{"compound": "K6SO5", "space_group": "P31m", "method": "PBE+D2", "remark": "doubtful: it includes the strain energy of another functional's geometry", "E_form [eV atom⁻¹]": -1.16}
{"compound": "SiCO4", "space_group": "Cc", "method": "DFT-PBE", "E_form [eV atom⁻¹]": -1.76}
{"compound": "HfZrS2Te2", "space_group": "Pm", "system": "2D form, 1 layer thick", "method": "PBE+D3(BJ)", "E_form [eV atom⁻¹]": -1.15}
{"compound": "Pb6ZnSnSe3Te5", "space_group": "Amm2", "method": "DFT-PBEsol", "E_form [eV atom⁻¹]": -0.37}
{"compound": "Zn4Te2SeS", "space_group": "P-42m", "method": "PBE+D3", "E_form [eV atom⁻¹]": -0.57}
{"compound": "Ga2AlSbAs2", "space_group": "Cm", "method": "optB88-vdW", "remark": "doubtful: it includes the strain energy of another functional's geometry", "E_form [eV atom⁻¹]": -0.32}
{"compound": "MgCdZnO3", "space_group": "Cm", "method": "DFT (LDA)", "remark": "doubtful: it includes the strain energy of another functional's geometry", "E_form [eV atom⁻¹]": -1.80}
{"compound": "Hf2ZrTi2N5", "space_group": "I4/mmm", "method": "DFT (LDA)", "E_form [eV atom⁻¹]": -2.15}
{"compound": "TiNiS2", "space_group": "Imm2", "method": "MACE-MPA-0 (machine-learned potential)", "E_form [eV atom⁻¹]": -0.95}
{"compound": "2H-MoTe2", "space_group": "P63/mmc", "method": "rev-vdW-DF2", "E_form [eV atom⁻¹]": -0.25, "experimental value": "MoTe2 (P21/m): formation enthalpy -84 kJ/mol (powder, 298.15 K, quoted from O'Hare and Hope)"}
{"compound": "Cd3In2SiO8", "space_group": "Cm", "method": "DFT-PBE", "E_form [eV atom⁻¹]": -1.51}
{"compound": "Al3In3S7", "space_group": "Pm", "method": "optB88-vdW", "remark": "doubtful: it includes the strain energy of another functional's geometry", "E_form [eV atom⁻¹]": -0.93}
{"compound": "K2NaCl3", "space_group": "P-3m1", "method": "DFT-PBE", "E_form [eV atom⁻¹]": -1.93}
{"compound": "ordered Zr0.75Ti1.25N", "space_group": "Amm2", "method": "DFT (LDA)", "remark": "doubtful: it includes the strain energy of another functional's geometry", "E_form [eV atom⁻¹]": -1.55}
{"compound": "SnGeSb4Te8", "space_group": "C2/m", "method": "rev-vdW-DF2", "E_form [eV atom⁻¹]": -0.15}
{"compound": "wurtzite CdTe", "space_group": "P63mc", "method": "DFT (LDA)", "remark": "doubtful: it includes the strain energy of another functional's geometry", "E_form [eV atom⁻¹]": -0.31, "experimental value": "CdTe (zincblende, F-43m): formation enthalpy -22.1 kcal/mol"}